Calculations on niobium(II) oxide in Pm3̄m (-1% uniaxial strain parallel to [111]) with LDA yield an electronic density of states near the Fermi level (within about 0.2 eV) of 0.390 states/eV per atom, a ΔE vs. the undeformed cell of 1.083 meV/atom and a tension-positive uniaxial stress of -3.032 GPa.

Calculations on AlNiPdTi in F4̄3m with PBEsol yield a K_0 of 176 GPa.

Calculations on V₃ZrP₂ in I4mm with PBEsol yield a K_0 of 194 GPa.

Calculations on rutile tin(IV) oxide with r²SCAN yield a unit-cell edge length a of 4.766 Å, a cell parameter along the c axis of 3.208 Å, a D_calc of 6.869 g/cm3, an average nearest-neighbor distance of 2.062 Å, a shortest O nearest-neighbour distance of 2.062 Å and a distance from oxygen to the furthest atom in its first coordination sphere of 2.070 Å. As measured, it has a = 4.736, c = 3.187 Å (diffraction) and a density of 6.9 g/cm³ (cassiterite, average for mineral).

With SevenNet-0 (machine-learned potential), we obtain for CoRhSrP₂ in I4̄m2 a VRH shear modulus G of 18.66 GPa, a Young's modulus E in the Hill approximation of 51.61 GPa, an elastic stiffness coefficient c11 of 136.8 GPa, an elastic stiffness coefficient c12 of 63.27 GPa, an elastic stiffness coefficient c13 of 53.33 GPa and an elastic stiffness coefficient c33 of 79.50 GPa.

Calculations on HgCd₄SSe₄ in R3m ((0001) plane strained biaxially by +0.8%) with r²SCAN yield a cell volume per atom of 29 A^3/atom.

Calculations on Y₄Te₃Se₃S in C2 with PBEsol yield a formation enthalpy of -1.6 eV per atom.

With r²SCAN, we obtain for Mn3Pb in Fm-3m (on the lattice of Mn3Ge) an electronic density of states near the Fermi level (within about 0.2 eV) of 0.583 states/eV per atom, a mean carrier speed at the Fermi energy of 2.899 10⁵ m/s, an electron spin polarization in an energy window around E_F of 48.00 % and a highest spin magnetic moment among all atomic sites of 3.052 μ_B.

Calculations on NaIF₆ in R3̄ with r2SCAN0+SOC yield a computed band gap E_g of 6.0 eV.

Calculations on AgYCaSe₃ in Cmcm with PBEsol yield a cell volume per atom of 23 A^3/atom.

With HSE06, we obtain for In₂AlPd₉ in Immm ((001) plane strained biaxially by +2.4%) an electronic density of states near the Fermi level (within about 0.4 eV) of 0.290 states/eV per atom, a ΔE vs. the undeformed cell of 8.041 meV/atom and a mean in-plane stress σ_∥ (positive = tensile) of 3.061 GPa.

With PBEsol on HSE06 bands+SOC, we obtain for ordered Ge₀.₂₅Si₀.₇₅ in R3m ((0001) plane strained biaxially by -0.8%) a mean mobility of electrons over crystal directions at 300 K of 995.1 cm²/(V s), a 300 K electron mobility averaged within the strain plane of 926.7 cm²/(V s) and an electron mobility μ_e normal to the strain plane at 300 K of 1132 cm²/(V s).

With PBEsol, we obtain for AuLaSe₂ in Pnnm ((010) plane strained biaxially by -3%) (remark: without LO-TO splitting) a highest optical phonon frequency at Γ of 228 cm-1.

Calculations on ZnCu₂I₄ in I4̄2m (+2% uniaxial deformation along [100], cell otherwise fixed) with PBEsol yield a ΔE vs. the undeformed cell of 1.234 meV/atom and a tension-positive uniaxial stress of 0.651 GPa.

Calculations on Ge3SeTe2 in Immm with PBEsol (remark: without LO-TO splitting) yield a highest optical phonon frequency at Γ of 144 cm-1.

With r²SCAN, we obtain for AuK₄RbAs₂ in R3̄m a D_calc of 3.766 g/cm3, an average nearest-neighbor distance of 3.087 Å, a unit-cell edge length a of 5.723 Å, a cell parameter along the c axis of 27.45 Å and an avg. 1NN shell distance (As site) of 2.495 Å.